Simulation summary

At the LDA level, PbGeSi (space group #2) shows a theoretical band gap of 0.00 eV.

At the LDA level, MgCd2ZnS4 (space group #6) shows a theoretical band gap of 1.85 eV.

According to r²SCAN+rVV10, SnSTe (space group #12) (ε_biax = +1.6% in the (100) plane) has a theoretical band gap of 0.00 eV.

According to HSE06, Li3TlI4 (space group #65) has a theoretical band gap of 3.35 eV.

At the GFN1-xTB (tight binding) level, Ge5Si (space group #119) (ε_biax = -0.8% in the (001) plane) shows a theoretical band gap of 0.16 eV.

According to TASK, post-perovskite MgGeO3 (space group Cmcm) has a theoretical band gap of 4.83 eV. Measurements on MgGeO3 (Pbca) find an optical gap of 5.68 eV (polycrystal, 295 K, diffuse reflectance).

At the PBEsol level, SiGe3O8 (space group #1) shows a theoretical band gap of 4.01 eV.

At the OFR2 level, TiCo2Al3 (space group #123) shows a theoretical band gap of 0.00 eV.

According to HISS+SOC, Ta3P5 (space group #63) (+3% biaxial strain in (010), no Poisson relaxation) has a theoretical band gap of 0.00 eV.

At the LAK level, GaBNP (space group #156) (ε_biax = -3.6% in the (0001) plane) shows a theoretical band gap of 1.02 eV.

At the HSE06 level, L12 ZrPt3 (space group #221) (ε_biax = +1.5% in the (001) plane) shows a theoretical band gap of 0.00 eV.

According to optB88-vdW, Ru2Al3 (space group #164) has a theoretical band gap of 0.00 eV.

According to HSE12s, InGa4Sb5 (space group #160) (under 6 GPa pressure) has a theoretical band gap of 0.89 eV.

According to LDA, NiAs-type titanium monoselenide (ε_biax = +1% in the (11-20) plane) has a theoretical band gap of 0.00 eV.

According to HSE06, YPd2Al3 (space group #191) (in the unit cell of YCu2Al3) has a theoretical band gap of 0.00 eV.

At the GW (G0W0 from r²SCAN) level, Zn8SeTe7 (space group #156) (-3% biaxial strain in (10-10), no Poisson relaxation) shows a theoretical band gap of 1.86 eV.

At the r2SCAN level, AgSbSe (space group #62) shows a theoretical band gap of 0.15 eV.

According to LDA, chalcopyrite cadmium silicon phosphide (+1.5% uniaxial deformation along [100], cell otherwise fixed) has a theoretical band gap of 1.19 eV. Experimentally, unstrained CdSiP2 (I-42d) has a band gap of 2.2 eV.

At the DD-PBE0 level, BaScAgSe3 (space group Cmcm) shows a theoretical band gap of 1.67 eV.

At the MN12-SX level, scandium tantalate (space group #109) shows a theoretical band gap of 5.04 eV.

At the HSE06 level, Li2AgInCl6 (space group #146) shows a theoretical band gap of 3.70 eV.

At the HSE03 level, V2MoRe (space group F-43m) shows a theoretical band gap of 0.00 eV.

According to HSE06, NaLi2LaBi2 (space group P-3m1) (on the lattice of NaLi2LaSb2) has a theoretical band gap of 0.40 eV.

According to PBEsol+D3(BJ), InSb3P2As2 (space group Cm) has a theoretical band gap of 0.00 eV.